DFT results

According to r²SCAN, PtAs2 (No. 205) (at 600 K) has a lattice thermal conductivity of 13 W/(m K), an isotope-pure lattice thermal conductivity (LTC) of 13 W/(m K), a κ_lat (grain size 100 nm) of 7.2 W/(m K), a lattice thermal diffusivity αL of 5.8 mm²/s, a volumetric heat capacity at constant volume of 2.25 MJ/(m³ K) and a mode-heat-capacity-weighted average anharmonic linewidth as a percentage of frequency of 0.53.
At the r²SCAN level, CuYS2 (No. 156) (at 300 K) shows a lattice thermal conductivity along the a axis of 3.4 W/(m K), a lattice thermal conductivity along the b axis of 3.4 W/(m K) and a lattice thermal conductivity along the c axis of 2.7 W/(m K).
At the r²SCAN+rVV10 level, HgInPSe (R3m) (at 300 K) shows a lattice thermal conductivity of 1.8 W/(m K), an isotope-pure lattice thermal conductivity (LTC) of 1.8 W/(m K), a κ_lat (grain size 100 nm) of 1.5 W/(m K), a lattice thermal diffusivity αL of 1.3 mm²/s, a volumetric heat capacity at constant volume of 1.44 MJ/(m³ K) and a mode-heat-capacity-weighted average anharmonic linewidth as a percentage of frequency of 4.6.
According to r²SCAN, TmTaO4 (P2/c) (at 300 K) has a lattice thermal conductivity of 6.0 W/(m K), an isotope-pure lattice thermal conductivity (LTC) of 6.0 W/(m K), a κ_lat (grain size 100 nm) of 4.4 W/(m K), a lattice thermal diffusivity αL of 2.3 mm²/s, a volumetric heat capacity at constant volume of 2.65 MJ/(m³ K) and a mode-heat-capacity-weighted average anharmonic linewidth as a percentage of frequency of 2.1.
According to r²SCAN, ScGd3O6 (No. 36) (at 600 K) has a lattice thermal conductivity of 2.2 W/(m K), an isotope-pure lattice thermal conductivity (LTC) of 2.2 W/(m K), a κ_lat (grain size 100 nm) of 1.8 W/(m K), a lattice thermal diffusivity αL of 0.79 mm²/s, a volumetric heat capacity at constant volume of 2.79 MJ/(m³ K) and a mode-heat-capacity-weighted average anharmonic linewidth as a percentage of frequency of 5.4.
At the r²SCAN level, Be4BaLi2O6 (No. 130) (at 600 K) shows a lattice thermal conductivity along the a axis of 3.1 W/(m K), a lattice thermal conductivity along the b axis of 3.1 W/(m K) and a lattice thermal conductivity along the c axis of 2.9 W/(m K).
At the r²SCAN+rVV10 level, CaSr2BaSb2O (No. 107) (at 600 K) shows a lattice thermal conductivity of 1.1 W/(m K), an isotope-pure lattice thermal conductivity (LTC) of 1.1 W/(m K), a κ_lat (grain size 100 nm) of 0.91 W/(m K), a lattice thermal diffusivity αL of 0.84 mm²/s, a volumetric heat capacity at constant volume of 1.33 MJ/(m³ K) and a mode-heat-capacity-weighted average anharmonic linewidth as a percentage of frequency of 5.5.
At the r²SCAN+rVV10 level, Na3SmBr6 (R-3) (at 300 K) shows a lattice thermal conductivity along the a axis of 0.51 W/(m K), a lattice thermal conductivity along the b axis of 0.51 W/(m K) and a lattice thermal conductivity along the c axis of 0.79 W/(m K).
According to r²SCAN+U, V2MnO5 (No. 63) (at 300 K) has a lattice thermal conductivity along the a axis of 9.9 W/(m K), a lattice thermal conductivity along the b axis of 9.7 W/(m K) and a lattice thermal conductivity along the c axis of 10 W/(m K).
At the r²SCAN level, GeNb2O6 (Cc) (at 600 K) shows a lattice thermal conductivity along the a axis of 2.2 W/(m K), a lattice thermal conductivity along the b axis of 2.5 W/(m K) and a lattice thermal conductivity along the c axis of 3.0 W/(m K).
According to r²SCAN, MoSc6O12 (No. 148) (at 300 K) has a lattice thermal conductivity of 5.1 W/(m K), an isotope-pure lattice thermal conductivity (LTC) of 5.1 W/(m K), a κ_lat (grain size 100 nm) of 3.7 W/(m K), a lattice thermal diffusivity αL of 1.8 mm²/s, a volumetric heat capacity at constant volume of 2.77 MJ/(m³ K) and a mode-heat-capacity-weighted average anharmonic linewidth as a percentage of frequency of 3.4.
According to r²SCAN, GaInSr2O5 (No. 36) (at 600 K) has a lattice thermal conductivity along the a axis of 3.6 W/(m K), a lattice thermal conductivity along the b axis of 2.0 W/(m K) and a lattice thermal conductivity along the c axis of 1.8 W/(m K).
According to r²SCAN+U, Ti2MnO5 (No. 15) (at 300 K) has a lattice thermal conductivity along the a axis of 5.8 W/(m K), a lattice thermal conductivity along the b axis of 5.1 W/(m K) and a lattice thermal conductivity along the c axis of 6.1 W/(m K).
According to r²SCAN, Na3NbO4 (C2/m) (at 300 K) has a lattice thermal conductivity of 2.0 W/(m K), an isotope-pure lattice thermal conductivity (LTC) of 2.0 W/(m K), a κ_lat (grain size 100 nm) of 1.7 W/(m K), a lattice thermal diffusivity αL of 0.72 mm²/s, a volumetric heat capacity at constant volume of 2.75 MJ/(m³ K) and a mode-heat-capacity-weighted average anharmonic linewidth as a percentage of frequency of 3.5.
At the r²SCAN level, CrCa3N3 (No. 63) (at 300 K) shows a lattice thermal conductivity along the a axis of 7.7 W/(m K), a lattice thermal conductivity along the b axis of 8.4 W/(m K) and a lattice thermal conductivity along the c axis of 10 W/(m K).
According to r²SCAN+rVV10, BiTlS2 (No. 166) (at 300 K) has a lattice thermal conductivity of 1.2 W/(m K), an isotope-pure lattice thermal conductivity (LTC) of 1.2 W/(m K), a κ_lat (grain size 100 nm) of 1.1 W/(m K), a lattice thermal diffusivity αL of 0.83 mm²/s, a volumetric heat capacity at constant volume of 1.49 MJ/(m³ K) and a mode-heat-capacity-weighted average anharmonic linewidth as a percentage of frequency of 7.3. Experiment gives BiTlS2 (R-3m) a thermal conductivity of 0.875 W/(m K) (300 K).